DFT results

TiMo$_3$Se$_2$Te$_6$ (P3m1, trigonal), -0.5% biaxial strain parallel to (0001) by r2SCAN+rVV10 -> a 3.514 Å, lattice parameter c 27.75 Å, volumetric mass density 7.043 g/cc, avg. NN distance r$_{NN}$ 2.667 Å, shortest Ti–neighbor distance in the first coordination shell 2.529 Å, maximum first-shell Ti–neighbour separation r$_{max}$ 2.782 Å
Fe$_2$CoNi (P4/mmm, tetragonal), -4.5% biaxial strain parallel to (110) by PBEsol -> a 2.859 Å, lattice parameter c 5.068 Å, volumetric mass density 9.223 g/cc, avg. NN distance r$_{NN}$ 2.318 Å, shortest Fe–neighbor distance in the first coordination shell 2.317 Å, maximum first-shell Fe–neighbour separation r$_{max}$ 2.859 Å
Zr2TiCo2Si3 (Cmc21) by r2SCAN -> a 3.755 Å, lattice parameter b 9.930 Å, lattice parameter c 12.68 Å, volumetric mass density 6.074 g/cc, avg. NN distance r$_{NN}$ 2.418 Å, shortest Si–neighbor distance in the first coordination shell 2.238 Å
HfPd9Sn2 (P4/mmm) by r2SCAN -> a 3.995 Å, lattice parameter c 11.99 Å, volumetric mass density 11.92 g/cc, avg. NN distance r$_{NN}$ 2.811 Å
Cr4Cu2CN (Pmm2), -1.5% uniaxial strain along [001] by PBEsol -> a 2.723 Å, lattice parameter b 3.874 Å, lattice parameter c 7.625 Å, volumetric mass density 7.454 g/cc, avg. NN distance r$_{NN}$ 2.017 Å, shortest C–neighbor distance in the first coordination shell 1.867 Å
stannous oxide (SnO) (Pmn2$_1$, orthorhombic), -1.5% biaxial strain parallel to (100) by r2SCAN+D3(BJ) -> a 3.315 Å, volumetric mass density 5.989 g/cc, avg. NN distance r$_{NN}$ 2.120 Å, shortest O–neighbor distance in the first coordination shell 2.120 Å, maximum first-shell O–neighbour separation r$_{max}$ 2.133 Å [observed: unstrained SnO (tP4, P4/nmm): density 6.45 g/cm³]
aluminium arsenate (AlAsO$_4$) (C222$_1$, orthorhombic), -2% biaxial strain parallel to (001) by HSE06 -> a 7.161 Å, lattice parameter b 7.168 Å, lattice parameter c 7.270 Å, volumetric mass density 2.953 g/cc, avg. NN distance r$_{NN}$ 1.687 Å, shortest O–neighbor distance in the first coordination shell 1.675 Å [observed: unstrained AlAsO4 (alarsite, P3121): density 3.32 g/cm³]
stannite-type Cu$_2$CdSiTe$_4$ by HSE06 -> a 6.162 Å, lattice parameter c 11.92 Å, volumetric mass density 5.710 g/cc, avg. NN distance r$_{NN}$ 2.592 Å, shortest Cd–neighbor distance in the first coordination shell 2.849 Å, maximum first-shell Cd–neighbour separation r$_{max}$ 2.849 Å [observed: a = 6.101 Å (tetragonal), density 5.86 g/cm³ (stannite, 300 K, X-ray)]
AsSe2 (C2/m) by HSE06+D3 -> a 14.99 Å, lattice parameter b 3.830 Å, lattice parameter c 5.716 Å, volumetric mass density 4.990 g/cc, avg. NN distance r$_{NN}$ 2.363 Å, cell angle beta (conventional cell) 109.1 deg
ZnTe (F-43m) by HSE06 -> a 6.145 Å, volumetric mass density 5.523 g/cc, avg. NN distance r$_{NN}$ 2.661 Å, shortest Te–neighbor distance in the first coordination shell 2.661 Å, maximum first-shell Te–neighbour separation r$_{max}$ 2.661 Å [observed: a = 6.104 Å (sphalerite), density 5645 kg/m³ (sphalerite)]
wurtzite aluminum arsenide by PBEsol -> a 4.008 Å, lattice parameter c 6.588 Å, volumetric mass density 3.692 g/cc, avg. NN distance r$_{NN}$ 2.457 Å, shortest Al–neighbor distance in the first coordination shell 2.457 Å, maximum first-shell Al–neighbour separation r$_{max}$ 2.467 Å [observed: AlAs (zincblende, F-43m): density 3.7 g/cm³ (298 K)]
LiNbO3-type zinc metastannate (R3c, rhombohedral), +2.4% [1-100] uniaxial strain by HSE06 -> a 5.358 Å, lattice parameter c 13.95 Å, volumetric mass density 6.780 g/cc, avg. NN distance r$_{NN}$ 2.014 Å, shortest Sn–neighbor distance in the first coordination shell 2.031 Å, maximum first-shell Sn–neighbour separation r$_{max}$ 2.122 Å [observed: unstrained ZnSnO3 (R3c): a = 5.262, c = 14.003 Å (powder)]
In$_3$As$_2$Sb (P-3m1, trigonal) by r2SCAN -> a 4.064 Å, lattice parameter c 10.38 Å, volumetric mass density 6.889 g/cc, avg. NN distance r$_{NN}$ 2.860 Å
low cristobalite (silicon dioxide) by PBEsol -> a 5.046 Å, lattice parameter c 7.036 Å, volumetric mass density 2.227 g/cc, avg. NN distance r$_{NN}$ 1.620 Å, shortest interatomic distance involving Si 1.620 Å [observed: a = 4.973, c = 6.927 Å (low cristobalite, from used silica brick, X-ray diffraction), density 2.26 g/cm³ (cristobalite, X-ray density, phase in fly ash sintered at 1200 C, X-ray diffraction)]
Ni3Ag6InSb (Cm), +0.5% uniaxial strain along [010] by r2SCAN -> a 8.627 Å, lattice parameter b 4.082 Å, lattice parameter c 10.62 Å, volumetric mass density 9.894 g/cc, avg. NN distance r$_{NN}$ 2.736 Å, shortest Ni–neighbor distance in the first coordination shell 2.713 Å
MgVRh$_4$Ga$_2$ (P4/mmm, tetragonal) by PBEsol -> a 4.247 Å, lattice parameter c 6.023 Å, volumetric mass density 9.571 g/cc, avg. NN distance r$_{NN}$ 2.589 Å
C$_{38}$H$_{40}$Cl$_6$N$_6$O$_2$S$_2$ (P-1, triclinic) by rVV10 -> a 8.149 Å, lattice parameter c 13.98 Å, volumetric mass density 1.485 g/cc, avg. NN distance r$_{NN}$ 1.205 Å, shortest Cl–neighbor distance in the first coordination shell 1.783 Å, maximum first-shell Cl–neighbour separation r$_{max}$ 1.794 Å [observed: a = 8.365, b = 10.028, c = 14.09 Å (single crystal, 173 K, single-crystal X-ray diffraction, on the paper's own axes)]
ordered Ga$_{0.875}$Al$_{0.125}$Te$_{0.125}$Se$_{0.875}$ (P3m1, trigonal), P = 4 GPa by HSE06+D3 -> a 3.718 Å, lattice parameter c 30.80 Å, volumetric mass density 5.384 g/cc, avg. NN distance r$_{NN}$ 2.430 Å, shortest Al–neighbor distance in the first coordination shell 2.419 Å, maximum first-shell Al–neighbour separation r$_{max}$ 2.455 Å
TiSnPtS$_6$ (R3, rhombohedral), -1% biaxial strain parallel to (0001) by HSE06+D3 -> a 6.033 Å, lattice parameter c 17.82 Å, volumetric mass density 4.912 g/cc, avg. NN distance r$_{NN}$ 2.399 Å, shortest Sn–neighbor distance in the first coordination shell 2.523 Å, maximum first-shell Sn–neighbour separation r$_{max}$ 2.538 Å
RbNiO$_6$I (P312, trigonal) by HSE06 (remark: doubtful: two programs disagree under PBEsol) -> a 4.941 Å
RuSe$_4$ (C2/m, monoclinic) by r2SCAN -> a 11.83 Å, lattice parameter b 3.799 Å, lattice parameter c 4.945 Å, volumetric mass density 6.386 g/cc, avg. NN distance r$_{NN}$ 2.430 Å, cell angle beta (conventional cell) 102.7 deg
YBO$_2$Se (Cmc2$_1$, orthorhombic) by HSE06 -> a 5.623 Å, lattice parameter b 16.57 Å, lattice parameter c 4.172 Å, volumetric mass density 3.602 g/cc, avg. NN distance r$_{NN}$ 1.824 Å, shortest O–neighbor distance in the first coordination shell 1.320 Å [observed: a = 5.662, b = 16.586 Å (on the paper's own axes)]
La$_2$FeAlO$_6$ (C2/m, monoclinic) by r2SCAN -> a 9.449 Å, lattice parameter b 5.447 Å, lattice parameter c 5.496 Å, volumetric mass density 6.580 g/cc, avg. NN distance r$_{NN}$ 2.014 Å, cell angle beta (conventional cell) 125.4 deg
Ti3Mo4 (I4/mmm), +1.6% biaxial strain in the (001) plane by r2SCAN -> a 3.192 Å, lattice parameter c 22.34 Å, volumetric mass density 7.696 g/cc, avg. NN distance r$_{NN}$ 2.722 Å, shortest Ti–neighbor distance in the first coordination shell 2.736 Å, maximum first-shell Ti–neighbour separation r$_{max}$ 3.389 Å